Simulation summary

Ca₂SSe [No. 123], biaxial ε_∥ = -0.75%, (001) plane by HSE → calculated min. direct gap 3.183 eV
In₃P₂Sb [No. 156] by B3PW91 (remark: doubtful: the run may have ended in a false, metastable or unconverged electronic or spin state) → calculated min. direct gap 0.261 eV
CaHg₂Te₅Zn₂ [No. 160] by GGA-PBEsol → calculated min. direct gap 0.252 eV
BrCl₂I₃Sc₂ [No. 1] by PBE0-1/3 → calculated min. direct gap 4.657 eV
HfO₈TiZr₂ [No. 35] by GW (G₀W₀@HSE06) → calculated min. direct gap 4.912 eV
HfS₄Zr [No. 10] by r²SCANh → calculated min. direct gap 1.938 eV
GeMgO₃ [No. 155] by GW (G₀W₀@r²SCAN) → calculated min. direct gap 5.845 eV; vs measured: GeMgO3 (Pbca): optical gap 5.68 eV (polycrystal, 295 K, diffuse reflectance)
ZnAlPS [R3m] by PBE0-1/3 → calculated min. direct gap 4.410 eV
InNaO₂ [No. 194], keeping the NaYO₂ lattice by HSE → calculated min. direct gap 2.944 eV; vs measured: unstrained InNaO2 (R-3m): band gap 3.9 eV (powder)
rhombohedral double perovskite Ba₂BiO₆Sb, biaxial ε_∥ = +2%, (0001) plane by HSE → calculated min. direct gap 3.870 eV
In₂LaN₅Sc₂ [No. 12], keeping the YSc₂In₂N₅ lattice by LDA → calculated min. direct gap 1.280 eV
F₆In₂Zr [No. 164], biaxial ε_∥ = -3.6%, (0001) plane by r²SCANh → calculated min. direct gap 4.372 eV